DFT results

According to DFT (LDA), GaBAs2 (No. 160) (in the unit cell of GaBP2) (remark: without LO-TO splitting) has an ω_max(Γ) of 730 cm-1.

When unstrained Te (P3121) is measured, the highest zone-centre phonon is 141.2 cm⁻¹ (powder, Raman). According to DFT (LDA), trigonal Te (P3121) (+3% biaxial strain in the (0001) plane, other dimensions held) (remark: without LO-TO splitting) has an ω_max(Γ) of 126 cm-1.

Experimentally, CdS (F-43m) has a highest zone-centre phonon of 246 cm⁻¹ (film, 4.1 nm, 100 K, in situ resonant Raman). According to CHGNet 0.3.0+D3(BJ) (machine-learned potential), hexagonal CdS (+3% (0001) biaxial strain, out-of-plane dimension fixed) (remark: without LO-TO splitting) has an ω_max(Γ) of 277 cm-1.

According to SevenNet-l3i5+D3(BJ) (machine-learned potential), K3Cl2I (P-6m2) (remark: without LO-TO splitting) has an ω_max(Γ) of 182 cm-1.